* Nd3Ga3Ge2O10S3 [P-62c]: RPBE volume 16 Å³ per atom
* barium manganese arsenide (BaMn<sub>2</sub>As<sub>2</sub>) [I4/mmm]: PBEsol volume 21 Å³ per atom
* orthorhombic palladium disulfide: MACE-MPA-0 (a learned potential that was trained on PBE), at its own relaxed structure and not DFT's volume 23 Å³ per atom; vs measured: volume = 18.99 Å³/atom (diffraction)
* Cs<sub>2</sub>Hg<sub>3</sub>I<sub>8</sub> [Cm]: HSEsol volume 46 Å³ per atom; vs measured: volume = 45.23 Å³/atom (294 K, diffraction)
* defect chalcopyrite mercury thiogallate [I-4]: SCAN volume 23 Å³ per atom; vs measured: volume = 22.21 Å³/atom (diffraction)
* silver antimonate (AgSbO<sub>3</sub>) [Fd-3m]: LDA volume 13 Å³ per atom; vs measured: volume = 13.44 Å³/atom (298 K, diffraction)
* CsOH [Cmc21]: vdW-DF3-opt2 volume 18 Å³ per atom
* potassium lead chloride (KPb<sub>2</sub>Cl<sub>5</sub>) [P2<sub>1</sub>/c]: revPBE volume 36 Å³ per atom; vs measured: volume = 27.44 Å³/atom (diffraction)
* vulcanite copper monotelluride: PBE volume 26 Å³ per atom; vs measured: volume = 21.37 Å³/atom (diffraction)
* anglesite (lead(II) sulfate) [Pnma]: B3LYP volume 14 Å³ per atom
* cubic CaZrO3 [Pm-3m]: PBE+D3 volume 14 Å³ per atom; vs measured: volume = 12.99 Å³/atom (diffraction)
* full-Heusler Ni2HfSn [Fm-3m]: revPBE+D3 volume 15 Å³ per atom; vs measured: volume = 15.19 Å³/atom (diffraction)